Simulation summary

At the MACE-MPA-0+D3(BJ) (machine-learned potential) level, HfSiC2 [R3m] shows a mean atomic volume of 13.1 Å^3/atom. According to PBEsol, AlBNAs [Cm] has a mean atomic volume of 16.6 Å^3/atom. According to PBE, MnTiAsSb [P3m1, no. 156] has a mean atomic volume of 18.9 Å^3/atom. In experiments on SiC (R3m), the volume is 10.36 Å³/atom (diffraction). At the LDA level, SiC [R-3m] shows a mean atomic volume of 10.7 Å^3/atom. At the AM05 level, CsTl3Pb4Br12 [Pm] shows a mean atomic volume of 36.9 Å^3/atom. As measured, LaAlO3 (Pm-3m) has a volume of 11.08 Å³/atom (diffraction). At the MACE-MPA-0 (machine-learned potential) level, cubic LaAlO₃ shows a mean atomic volume of 11.1 Å^3/atom. According to PET-OMAD-S (machine-learned potential), CdZnSe₂ [P3m1, no. 156] has a mean atomic volume of 25.2 Å^3/atom. According to SevenNet-0 (machine-learned potential), Ba₃Sr₃Pb₂O₂ [P-4m2, no. 115] has a mean atomic volume of 31.6 Å^3/atom. According to PET-OMAD-S (machine-learned potential), Ta6GeSi [Pm-3] has a mean atomic volume of 16.5 Å^3/atom. According to PET-OMAD-S+D3(BJ) (machine-learned potential), InGaSSe [R3m] has a mean atomic volume of 23.4 Å^3/atom. Experiment gives OsS2 (Pa-3) a volume of 14.79 Å³/atom (diffraction). At the PBEsol level, OsS₂ [Pnnm, no. 58] shows a mean atomic volume of 15.2 Å^3/atom. According to LDA, MgZnO₂ [P-6m2, no. 187] has a mean atomic volume of 10.9 Å^3/atom. In the lab, Bi2Te3 (R-3m) shows a volume of 33.95 Å³/atom (diffraction). According to PBE+D3(BJ), Bi₂Te₃ [R-3m, no. 166] has a mean atomic volume of 33.4 Å^3/atom. According to PET-OMat-S (machine-learned potential), InGa₃Al₂As₆ [Pm, no. 6] has a mean atomic volume of 24.6 Å^3/atom. Measurements on WN2 (R-3m) find a volume of 13.18 Å³/atom (diffraction). According to PBEsol, WN₂ [P-6m2, no. 187] has a mean atomic volume of 9.4 Å^3/atom. Measurements on CsH (Fm-3m) find a volume of 32.40 Å³/atom (diffraction). According to WC, B1 CsH has a mean atomic volume of 30.7 Å^3/atom. At the r2SCAN level, V4MoWO16 [C2] shows a mean atomic volume of 12.9 Å^3/atom. In the lab, Cu3VS4 (P-43m) shows a volume of 19.59 Å³/atom (diffraction). At the PET-MAD-S 1.6 (machine-learned potential) level, sulvanite Cu3VS4 [P-43m] shows a mean atomic volume of 19.7 Å^3/atom. According to PET-OMAD-S (machine-learned potential), Mg2PdZn [P4/mmm] has a mean atomic volume of 16.3 Å^3/atom. According to PBE+D3(BJ), CaCdSn4Cu2O8 [I4mm] has a mean atomic volume of 14.8 Å^3/atom. At the PBEsol level, HfC [P6₃mc, no. 186] shows a mean atomic volume of 14.3 Å^3/atom. Experimentally, Hg (P21/c) has a volume of 45.13 Å³/atom (diffraction). At the LDA level, β-Hg [I4/mmm, no. 139] (remark: doubtful: it relaxed to a cell whose proportions differ from the given one's by over 8%) shows a mean atomic volume of 20.0 Å^3/atom. At the SevenNet-0 (machine-learned potential) level, FeMo₃ [Fm-3m, no. 225] shows a mean atomic volume of 15.0 Å^3/atom. At the PET-MAD-S 1.6+D3(BJ) (machine-learned potential) level, CdZnO2 [P3m1] shows a mean atomic volume of 13.7 Å^3/atom.